Calculations on Pd₃Cu₃Sn₂ intermetallic in R-3m (under an applied pressure of 4 GPa) with r2SCAN meta-GGA yield a V/N of 15 Å³/atom.

With GGA-PBEsol, we obtain for MnFe₂Ni₃ intermetallic in P2/m ((001) biaxial strain, ε = -2.25%) a V/N of 10 Å³/atom.

Calculations on AgC6 in P6/mmm with r2SCAN+SOC yield a V/N of 14 Å³/atom.

Calculations on the silver tin chloride Ag₂SnCl₆ in Fm-3m with GGA-PBEsol yield a V/N of 24 Å³/atom.

Calculations on TaBiScKO₆ in P4mm with PET-OMat-S (machine-learned potential) yield a V/N of 16 Å³/atom.

With SevenNet-0+D3(BJ) (machine-learned potential), we obtain for GeSi6C7 in R3m a V/N of 11 Å³/atom.

Calculations on Fe₃Co₃Ni₄ intermetallic in P4mm ([001] axis strained uniaxially by +1%) with GGA-PBE yield a V/N of 11 Å³/atom.

With vdW-DF, we obtain for Cu3S2Se in P3m1 (at 3 GPa) a V/N of 19 Å³/atom.

Calculations on Co₇Cu intermetallic in C2/m ([001] axis strained uniaxially by -0.5%) with MACE-MPA-0 (machine-learned potential) yield a V/N of 11 Å³/atom.

With GGA-PBEsol, we obtain for IrPtSi2 in P21/m (+1% biaxial strain in the (010) plane) a V/N of 15 Å³/atom.

With PBE+D3(BJ), we obtain for Al₃In₅P₄As₄ in Cm a V/N of 25 Å³/atom.

Measurements on LaFeO3 (Pnma) find a volume of 12.11 Å³/atom (diffraction). With MACE-MPA-0 (machine-learned potential), we obtain for the lanthanum iron oxide LaFeO₃ in Pm-3m a V/N of 12 Å³/atom.

As measured, PbZrO3 (Pbam) has a volume of 14.25 Å³/atom (300 K, diffraction). With SCAN, we obtain for cubic PbZrO3 in Pm-3m a V/N of 14 Å³/atom.

When SiO2 (P63/mmc) is measured, the volume is 15.23 Å³/atom (diffraction). With GGA-PBEsol, we obtain for high tridymite (SiO₂) a V/N of 17 Å³/atom.

In the lab, SrHg (Pm-3m) shows a volume of 30.93 Å³/atom (diffraction). Calculations on SrHg intermetallic in Pm-3m with SevenNet-l3i5 (machine-learned potential) yield a V/N of 33 Å³/atom.

Experimentally, unstrained TiO2 (I41/amd) has a volume of 11.36 Å³/atom (diffraction). Calculations on anatase TiO₂ ((110) biaxial strain, ε = -3%) with Buckingham (force field) yield a V/N of 11 Å³/atom.